r²SCAN gives Y₅MgSe₆ in C2/m, no. 12 a volume of 23.4 Å^3/atom.
r²SCAN gives Cu₅Ge in R32, no. 155 an avg. Im ε_inter for λ from 800 to 2500 nm of 60.
r²SCAN predicts that Sr₂ScZrO₆ in P2₁/c, no. 14 has a spontaneous magnetization of 0.084 T and a spin polarization at the Fermi level of -100 %.
r²SCAN gives BaSrReN₃ in P6₃/mmc, no. 194 a Re–N nearest-neighbor distance of 1.78 angstrom, a Sr–N nearest-neighbor distance of 2.60 angstrom and a Ba–N nearest-neighbor distance of 3.18 angstrom.
r²SCAN gives SrS₃O₁₀ in P2₁/c, no. 14 an electron effective mass along a direction 22° from [101] of 0.87 m₀, a me* along b of 1.0 m₀ and an electron effective mass along a direction 7° from [101̄] of 1.0 m₀.
r²SCAN predicts that CuAl(SO₄)₂ in C2/m, no. 12 has an unsigned quadrupole coupling constant (QCC) of Al of 1.55 MHz, a highest Al NQR frequency of 0.465 MHz, a principal component of the electric field gradient at the sulfur site of -2.04 ×10²¹ V/m², a S quadrupolar asymmetry parameter ηQ of 1, an unsigned quadrupole coupling constant (QCC) of S of 3.42 MHz and a highest S NQR frequency of 1.98 MHz.
r²SCAN gives Ti₄Co₃Cu in Pmmm, no. 47 a logarithmic volume derivative of the magnetic moment of 1.86 and an incompressibility K of 152 GPa.
r2SCAN+U gives Mg₂CrO₄ in C2/c, no. 15 an average electron effective mass of 2.80 m₀.
r²SCAN predicts that Y4ZnS3 in I4/mmm has an average Bader volume per Y atom of 15.9 Å³, an average Bader volume per Zn atom of 30.6 Å³ and an average Bader volume per S atom of 27.5 Å³.
r2SCAN+rVV10 predicts that SrY₂Te₄ in P2/m, no. 10 has a volume of 36.4 Å^3/atom.
r²SCAN predicts that CaBiSbO₆ in P3̄1c, no. 163 has a band-gap shift per unit pressure of 28.5 meV/GPa, a calculated bandgap volume deformation potential αV of -2.51 eV, a calculated volume deformation potential of the minimum direct band gap of -2.70 eV and an incompressibility K of 87.9 GPa.
r2SCAN+U predicts that AgMnO₂ in C2/m, no. 12 has a band-gap shift per unit pressure of -21.4 meV/GPa, a calculated bandgap volume deformation potential αV of 2.33 eV, a calculated volume deformation potential of the minimum direct band gap of 2.44 eV, a logarithmic volume derivative of the magnetic moment of 0.21 and an incompressibility K of 109 GPa.
HSE gives CaMgCo₂F₈ in Cmmm, no. 65 a max. abs. magnetic moment per Co atom (within atomic spheres) of 2.65 μB.
HSE predicts that Cs₃Fe₂Cl₉ in P3̄m1, no. 164 has a max. abs. magnetic moment per Fe atom (within atomic spheres) of 4.03 μB and a max. abs. magnetic moment per Cl atom (within atomic spheres) of 0.14 μB. Experimentally, Cs3Fe2Cl9 (P63/mmc) has an ordered moment of 4.23 μB (for Fe, at 1.6 K, by neutron diffraction, on a powder).
r²SCAN gives SrPtP in P6̄m2, no. 187 a volume of 22.0 Å^3/atom.
r2SCAN with spin–orbit coupling gives ZrNbMn in I4mm, no. 107 a magnetic anisotropy constant K of 0.74 MJ/m³, a magnetocrystalline anisotropy energy of 0.26 meV per magnetic atom, an anisotropy field Ba of 3.7 T, a dimensionless magnetic hardness (κ) of 1.90, a theoretical (BH)_max of 52 kJ/m³ and a total spin magnetisation (μ₀M_spin) of 0.51 T.
r²SCAN gives Cs₂Al₂ZrMo₆O₂₄ in P1̄, no. 2 a distance to the convex hull of 0.0 meV per atom, an E_coh of 5.80 eV atom⁻¹ and a ρ_calc of 3.90 g/cm³.
r²SCAN gives Sr2AlSi3 in Imm2 a R(450 nm) of 36 %, a R(550 nm) of 39 %, a R(633 nm) of 42 % and a R(650 nm) of 44 %.
r2SCAN+rVV10 shifted to the HSE06 gap gives BaLaCuS₃ in Pnma, no. 62 a calculated absorption onset energy minus bandgap of 0.38 eV, a direct absorption edge (α = 10 μm⁻¹) of 3.66 eV, an α at 589 nm (direct transitions only) of 0.00 per μm and an ideal solar cell efficiency for a 0.5 μm thick absorber with direct absorption only of 10.2 %.
r²SCAN gives SrNiAs2 in Cmcm a real part of the dielectric function at 633 nm of -0.87 and an absorptive part ε2 of the complex permittivity for 633 nm light of 12.
r²SCAN gives Sr₈Zn₂Ga in C2/m, no. 12 a plasma energy ħω_p of 1.53 eV, a √⟨v_F²⟩ of 2.55 ×10⁵ m/s, a resistivity–mean free path product (ρλ) of 58.6 ×10⁻¹⁶ Ω m², a minimum plasma energy ħω_p of 1.38 eV, a maximum Drude plasma frequency of 1.60 eV and a resistivity–mean free path product along the best axis of 54.4 ×10⁻¹⁶ Ω m².
r2SCAN+rVV10 gives HgGa2Po4 in I-4 an in-plane (ab) hole effective mass of 0.34 m₀ and a hole mass parallel to the c-axis of 0.42 m₀.
r²SCAN gives CaWO4 in P21/c a r2SCAN band gap before spin-orbit correction of 1.70 eV.
r²SCAN predicts that NiRhGa₂ in P4/mmm, no. 123 has a principal component of the electric field gradient at the nickel site of -1.09 ×10²¹ V/m², a Ni quadrupolar asymmetry parameter ηQ of 0.00, an unsigned quadrupole coupling constant (QCC) of Ni of 4.25 MHz, a highest Ni NQR frequency of 2.13 MHz, a principal component of the electric field gradient at the rhodium site of 1.74 ×10²¹ V/m² and a Rh quadrupolar asymmetry parameter ηQ of 0.00.